First-principles data

BaSn2S5 in Pccn / BLYP / V/N 29 Å³/atom [measured: volume 25.21 Å³/atom (293 K, diffraction)]
RbClO3 in R3m / optB88-vdW / V/N 17 Å³/atom [measured: volume 17.51 Å³/atom (diffraction)]
rhombohedral B4C in R-3m / optB88-vdW / V/N 7 Å³/atom
Co2MnSn in Fm-3m / LDA / V/N 12 Å³/atom [measured: volume 13.57 Å³/atom (diffraction)]
orthorhombic FeSi2 / AM05 / V/N 12 Å³/atom [measured: volume 12.54 Å³/atom (diffraction)]
D022 NbAl3 / PET-MAD (a learned potential that was trained on r2SCAN), at its own relaxed structure and not DFT's / V/N 16 Å³/atom
KIO4 in I4_1/a / BLYP / V/N 19 Å³/atom [measured: volume 17.49 Å³/atom (diffraction)]
Ni31Si12 in P321 / r2SCAN / V/N 11 Å³/atom [measured: volume 11.01 Å³/atom (diffraction)]
SrO2 in I4/mmm / HSE06+D3 / V/N 13 Å³/atom [measured: volume 13.76 Å³/atom (diffraction)]
LiBa4Ga5Se12 in P-42_1c / RPBE / V/N 30 Å³/atom [measured: volume 27.35 Å³/atom (93 K, diffraction)]
MgS in F-43m / AM05 / V/N 23 Å³/atom [measured: MgS (Fm-3m): volume 17.61 Å³/atom (diffraction)]
HgIn2S4 in Fd-3m / r2SCAN / V/N 23 Å³/atom [measured: volume 22.57 Å³/atom (diffraction)]
YIG (Y3Fe5O12) / BLYP / V/N 12 Å³/atom [measured: volume 11.79 Å³/atom (diffraction)]
B1 RbCl / revPBE+D3 / V/N 37 Å³/atom [measured: volume 35.63 Å³/atom (diffraction)]
FeGe2 in I4/mcm / r2SCAN+rVV10 / V/N 14 Å³/atom
NaMgF3 in Pnma / SCAN / V/N 11 Å³/atom [measured: volume 11.28 Å³/atom (diffraction)]
Ca2AlNbO6 in P21/c / BLYP / V/N 12 Å³/atom
hexagonal La2O2S / r2SCAN / V/N 20 Å³/atom [measured: volume 19.70 Å³/atom (diffraction)]
permingeatite (Cu3SbSe4) / SCAN / V/N 22 Å³/atom [measured: volume 22.59 Å³/atom (diffraction)]
Ce3Al in P6_3/mmc / SCAN / V/N 26 Å³/atom [measured: volume 29.27 Å³/atom (diffraction)]
Ta3N5 in Cmcm / RPBE / V/N 13 Å³/atom [measured: volume 12.73 Å³/atom (diffraction)]
2H-MoSe2 in P63/mmc / rVV10 / V/N 21 Å³/atom
NbCo3 in P6_3mc / r2SCANh / V/N 13 Å³/atom
Ba4B11O20F in Cmc21 / LAK / V/N 12 Å³/atom [measured: volume 12.04 Å³/atom (296 K, diffraction)]
orthorhombic YFeO3 in Pnma / r2SCAN0 / V/N 11 Å³/atom [measured: volume 11.19 Å³/atom (diffraction)]
NaCl-type TbN / r2SCAN, at 300 K with vibrations / V/N 15 Å³/atom [measured: volume 15.01 Å³/atom (diffraction)]
ZnB12O14(OH)10 in P21/c / PBE / V/N 9 Å³/atom [measured: volume 8.94 Å³/atom (296 K, diffraction)]
Ca4GdO(BO3)3 in Cm / HSE06 / V/N 13 Å³/atom [measured: volume 12.49 Å³/atom (diffraction)]
YAg2 in I4/mmm / PBE / V/N 22 Å³/atom
2-MnP4 in P-1 / OFR2 / V/N 14 Å³/atom [measured: volume 14.61 Å³/atom (diffraction)]
Ba3Tb2P4S16 in Pbcn / vdW-DF-cx / V/N 24 Å³/atom [measured: volume 24.74 Å³/atom (293 K, diffraction)]
1T-GeI2 / PBE / V/N 42 Å³/atom [measured: GeI2 (P-6m2): volume 32.94 Å³/atom (diffraction)]